First-principles data

formula, space group, experiment, theory, volume [Å³ per atom]
C3Hf3Ti2W, P3m1, -, LDA, 14
LuVO4, P2/c, "LuVO4 (I41/amd): volume = 12.80 Å³/atom (298 K, diffraction)", LDA, 11